First-principles data

* CdSc2SnO6 in P-6m2: LDA (remark: without LO-TO splitting) top zone-centre optical mode 698 cm-1
* B2AsSb in P-4m2, (001) plane strained biaxially by -1%: PBE (remark: without LO-TO splitting) top zone-centre optical mode 669 cm-1
* zincblende TaC: PBEsol (remark: without LO-TO splitting) top zone-centre optical mode 650 cm-1
* Zn2SnGeO6 in R3: SevenNet-l3i5 (machine-learned potential) (remark: without LO-TO splitting) top zone-centre optical mode 658 cm-1
* CuPt-ordered In2PAs in R3m, under uniaxial strain of +0.5% in the [0001] direction: LDA (remark: without LO-TO splitting) top zone-centre optical mode 309 cm-1
* NiSe in F-43m: r²SCAN (remark: without LO-TO splitting) top zone-centre optical mode 262 cm-1
* GeSi5 in Imm2, at 8 GPa: PET-OMat-S (machine-learned potential) (remark: without LO-TO splitting) top zone-centre optical mode 541 cm-1
* InAuSb2 in P3m1: PBE (remark: without LO-TO splitting) top zone-centre optical mode 156 cm-1
* NbAs in I41md, (001) plane strained biaxially by -2.4%: PBE (remark: without LO-TO splitting) top zone-centre optical mode 276 cm-1 [experimental value: unstrained NbAs (body-centred tetragonal, non-centrosymmetric (C4v), I41md): highest zone-centre phonon 275 cm⁻¹ (single crystal, 300 K, Raman spectroscopy)]
* Sr2ZrTiO6 in Fm-3m: PBE (remark: without LO-TO splitting) top zone-centre optical mode 814 cm-1
* LiCdPO4 in I-4, (110) plane strained biaxially by +1.6%: PBE (remark: without LO-TO splitting) top zone-centre optical mode 959 cm-1
* WMoTe4 in P-6m2, +1% biaxial strain in the (0001) plane: optB88-vdW (remark: without LO-TO splitting) top zone-centre optical mode 269 cm-1
* diamond cubic Sn, +1.6% [001] uniaxial strain, lateral dimensions fixed: GFN1-xTB (tight binding) (remark: without LO-TO splitting) top zone-centre optical mode 212 cm-1 [experimental value: Sn (diamond cubic (alpha-Sn), Fd-3m): highest zone-centre phonon 198 cm⁻¹ (film, 300 K, Raman spectroscopy)]
* wurtzite CdS in P63mc, (0001) plane strained biaxially by +3%: Stillinger-Weber (force field) (remark: without LO-TO splitting) top zone-centre optical mode 368 cm-1 [experimental value: CdS (F-43m): highest zone-centre phonon 246 cm⁻¹ (film, 4.1 nm, 100 K, in situ resonant Raman)]
* SiGe in P3m1, (0001) plane strained biaxially by +3%: LDA (remark: without LO-TO splitting) top zone-centre optical mode 472 cm-1 [experimental value: Si0.5Ge0.5 (diamond-type random alloy, Fd-3m): highest zone-centre phonon 490 cm⁻¹ (film, 300 K, Raman scattering)]
* IrCu in P-6m2, (0001) plane strained biaxially by +2.25%: PBEsol (remark: without LO-TO splitting) top zone-centre optical mode 250 cm-1
* Ti4MgZnS8 in F-43m: MACE-MPA-0 (machine-learned potential) (remark: without LO-TO splitting) top zone-centre optical mode 374 cm-1
* RuIrNiAl3 in P4mm: MACE-MPA-0 (machine-learned potential) (remark: without LO-TO splitting) top zone-centre optical mode 360 cm-1
* Sr3HfSn2O9 in P4/mmm: SevenNet-0 (machine-learned potential) (remark: without LO-TO splitting) top zone-centre optical mode 746 cm-1
* RbAgI2 in P-3m1: SevenNet-l3i5 (machine-learned potential) (remark: without LO-TO splitting) top zone-centre optical mode 85 cm-1
* wurtzite AlP: MACE-MPA-0+D3(BJ) (machine-learned potential) (remark: without LO-TO splitting) top zone-centre optical mode 413 cm-1
* Zn4S2SeTe in Pmm2: PBEsol (remark: without LO-TO splitting) top zone-centre optical mode 302 cm-1
* SiO2 in C2: PBE (remark: without LO-TO splitting) top zone-centre optical mode 1165 cm-1 [experimental value: SiO2 (rutile (stishovite), P42/mnm): highest zone-centre phonon 967 cm⁻¹ (Raman scattering)]
* defect chalcopyrite ZnIn2Se4, (001) plane strained biaxially by -1%: PET-OMAD-S (machine-learned potential) (remark: without LO-TO splitting) top zone-centre optical mode 217 cm-1
* MgO in F-43m: PBE (remark: doubtful; without LO-TO splitting) top zone-centre optical mode 468 cm-1 [experimental value: MgO (rocksalt, Fm-3m): highest zone-centre phonon 396 cm⁻¹ (single crystal, 300 K, infrared spectroscopic ellipsometry)]
* ZrTiO4 in Pmma, -4.5% biaxial strain in the (001) plane, other dimensions held: r²SCAN (remark: without LO-TO splitting) top zone-centre optical mode 818 cm-1 [experimental value: unstrained ZrTiO4 (alloy, Pbcn): highest zone-centre phonon 799 cm⁻¹ (Raman spectroscopy)]
* CuFeHf2O6 in R3: PBE (remark: without LO-TO splitting) top zone-centre optical mode 626 cm-1
* BaPbZrHfO6 in Pmm2: SevenNet-l3i5 (machine-learned potential) (remark: without LO-TO splitting) top zone-centre optical mode 742 cm-1
* Ge2SnSiO8 in Immm: MACE-MPA-0 (machine-learned potential) (remark: without LO-TO splitting) top zone-centre optical mode 823 cm-1
* GeSiC2 in P-4m2: PBE (remark: without LO-TO splitting) top zone-centre optical mode 762 cm-1
* ZnCo2Te4 in Fd-3m: PET-OMat-S (machine-learned potential) (remark: without LO-TO splitting) top zone-centre optical mode 248 cm-1
* RhCo4 in I4/mmm: MACE-MPA-0 (machine-learned potential) (remark: without LO-TO splitting) top zone-centre optical mode 226 cm-1